Simulation summary

GGA-PBE run on AlGaSnO5 (P2/m) finished: hole effective mass (harmonic mean over directions) = 3.849 mₑ
GGA-PBEsol run on CuAl (R-3m) finished: elastic Debye temperature θ_D = 400.2 K
EAM (force field) run on NiCu5 (C2/m) finished: volume = 11.8 Å3/atom
rev-vdW-DF2 run on FeNbO2Se2 (P2/m), spins ferromagnetic finished: volume = 16.2 Å3/atom
GGA-PBEsol run on KNaNiF4 (I4mm), uniaxial [110] strain of -1% finished: volume = 13.8 Å3/atom
GGA-PBEsol run on PtNiGe2 (Pmc2_1) finished: DOS within ~0.2 eV of E_F = 0.278 states/eV per atom
rigid-ion Morse (force field) run on ordered Sn0.5Si0.5O2 (Cmmm), -4.5% equibiaxial strain in (100) finished: volume = 9.6 Å3/atom
DFT-LDA run on ordered FeSn0.25Si0.75 (R3) finished: volume = 11.7 Å3/atom
GFN1-xTB (tight binding) run on hcp Ag (P63/mmc), -2.4% biaxial strain in the (0001) plane (remark: without LO-TO splitting) finished: highest Γ-point phonon frequency = 152 cm⁻¹
optB88-vdW run on ordered SnS1.5Se0.5 (P3m1) finished: volume = 24.7 Å3/atom
r²SCAN run on Na3Sb (Pmm2) finished: lattice parameter a = 3.448 Å, lattice parameter b = 5.411 Å, lattice constant c = 6.063 Å, density ρ = 2.800 g/cc, average distance from each atom to its closest neighbor = 3.254 Å, shortest Na–neighbor distance in the first coordination shell = 3.209 Å [observed: Na3Sb (hexagonal, P63/mmc): density = 2.67 g/cm³ (calculated density)]
DFT-LDA run on rutile SnO2, P = 12 GPa finished: calculated minimum direct band gap = 1.723 eV [observed: SnO2 (P42/mnm) at ambient pressure: band gap = 3.6 eV (300 K, optical)]